DFT results

Fr₄RbBr₅(100) (Immm), d_slab = 10.2 Å by hybrid DFT (HSE06) => theoretical minimum direct band gap 4.575 eV
wolframite-type NiMoO₄, gold dopant on a nickel site, 1 out of 4 by DFT (r2SCAN) (remark: not the ground state) => length of lattice vector a 4.639 Å, lattice parameter b 5.770 Å, c lattice constant 4.912 Å, average of the 6 shortest interatomic distances from the doping site 2.200 Å, volume change per atom 4.478 %
HfZrSSe₃ (Cm), sheet, 2-layer slab by r2SCAN+D3(BJ) => cleaving energy 0.35 J/m²
LN-type ZnTiO₃, carbon dopant on a zinc site, 1 out of 8 by DFT (PBEsol) => substitution energy E_sub 4.39 eV
PdSiS2Se (C2/m), Bi substituting for Se, 1 in 6 by hybrid DFT (HSE06) (remark: doubtful) => theoretical widest gap in the density of states around EF 0.924 eV
KAuTe₂ (P4/mbm), arsenic dopant on a tellurium site, 1 out of 16 by hybrid DFT (HSE06) => theoretical widest gap in the density of states around EF 0.796 eV, theoretical energy gap between occupied and unoccupied states 0.796 eV, cell spin magnetic moment 1 μ_B, maximum site-projected spin moment 0.350 μ_B
ScInZnSe₃(110) (Cmcm), d_slab = 3.7 Å by PET-OMat-S (machine-learned potential) => surface energy σ 0.44 J/m²
VMo₇ (P4/mmm), chromium dopant on a vanadium site, 1 out of 4 by DFT (r2SCAN) => substitution energy E_sub 1.06 eV
FeCo₃Ni₃ (P6₃/m) by DFT (r2SCAN) => length of lattice vector a 6.563 Å, c lattice constant 4.027 Å
MgCdZn₂Te₄ (P3m1) by DFT-LDA (remark: doubtful: it includes the strain energy of another functional's geometry) => formation energy -0.45 eV/atom
Te₂Se (P6₃mc), sheet, 1 monolayer by HISS+SOC => electron effective mass m* 0.14 mₑ
Fe₇InC₂ (Fm-3m) by DFT (r2SCAN) => formation energy 0.16 eV/atom
Ca8PN4 (F-43m) by DFT (PBEsol) => length of lattice vector a 10.46 Å, density 2.367 g/cm^3, mean nearest-neighbor separation 2.445 Å, smallest interatomic separation 2.418 Å
IrPdCuGa (F-43m), (110) surface, 10.6 Å film by hybrid DFT (HSE06) => electronic DOS in a window of about ±0.2 eV centered on the Fermi energy 0.318 states/eV per atom
K₂LiInAs₂(110) (Cmce), d_slab = 4.9 Å by PBEsol+D3(BJ) => electron affinity χ 2.26 eV
ScAu2Al (Fm-3m), neutral Au vacancy, 32-atom cell by DFT (r2SCAN) => electronic DOS in a window of about ±0.4 eV centered on the Fermi energy 0.428 states/eV per atom
V₅Mo (P-3m1), tungsten dopant on a vanadium site (site 1 of 3), 1 out of 30 by HSEsol (remark: doubtful: it relaxed to a cell whose proportions differ from the given one's by over 8%) => electronic DOS in a window of about ±0.4 eV centered on the Fermi energy 0.859 states/eV per atom
In₂Te₃(0001) (R-3c), d_slab = 6.7 Å by TASK => electron affinity χ 4.43 eV
NbW₂Ge₂Si₄ (I4mm) by DFT (r2SCAN) => mean atomic volume 14.3 A^3/atom
Pb₄SSe₂Te(110) (P4/mmm), d_slab = 6.2 Å by DFT (PBEsol) => surface energy σ 0.14 J/m²
Co₄PtAl₅ (P4/mmm) by DFT (PBEsol) => electronic DOS in a window of about ±0.4 eV centered on the Fermi energy 0.425 states/eV per atom
MgB₄ (Pnma), germanium dopant on a magnesium site, 1 out of 8 by DFT (r2SCAN) => length of lattice vector a 5.429 Å, lattice parameter b 4.392 Å, c lattice constant 7.518 Å, average of the 5 shortest interatomic distances from the doping site 2.478 Å, volume change per atom 0.929 %
UPS (P4/nmm) by DFT (r2SCAN) => net magnetic moment μ 0.77 μ_B/atom [experiment: saturation moment per atom = 0.3467 μB (5 K, spontaneous moment from easy-axis magnetisation)]
FeIr₂Rh, (100) film, thickness ≈ 8 Å, indexed as {110} in the underlying tetragonal cell, Cr substituted for the outermost Fe by DFT (r2SCAN) => net magnetic moment μ 0.73 μ_B/atom
Hf₂Zr₄AgAu (P4/mmm) by r2SCAN+rVV10 => electronic DOS in a window of about ±0.4 eV centered on the Fermi energy 0.825 states/eV per atom
Pd₆Ge₂As (P-62m) by PET-OMat-S (machine-learned potential) => C44 63.83 GPa, VRH Poisson's ratio 0.395, polycrystalline longitudinal sound velocity 4.325 km/s, aggregate shear-wave velocity VS 1.800 km/s, θD^el 243.0 K
Th₂NSbO(100) (I-4m2), d_slab = 8.0 Å by DFT-LDA (remark: doubtful: it includes the strain energy of another functional's geometry) => surface energy σ 1.52 J/m²
Sn₃Si₄Ge₇ (Imm2) by DFT (r2SCAN) => length of lattice vector a 4.086 Å, lattice parameter b 4.086 Å, c lattice constant 40.70 Å
Cd₂Ge₂PBi₂As (C2) by DFT (PBEsol) => average bond length from As to its 4 closest atoms 2.587 Å, average bond length from Bi to its 4 closest atoms 2.788 Å
FePt2, (10-10) film, about 15 Å thick, with Os for the outermost Fe by DFT (PBEsol) => mean nearest-neighbor separation 2.517 Å, z_max − z_min of the atomic positions 13.63 Å, distance from a substituent to the closest unsubstituted atom of the slab 2.437 Å
SrY₄In₅(110) (P4/mmm), d_slab = 10.6 Å by r2SCAN+SOC => theoretical VBM–CBM gap 0.00 eV
TiVSn(001) (I4/mmm), d_slab = 14.3 Å by DFT (PBEsol) => theoretical VBM–CBM gap 0.00 eV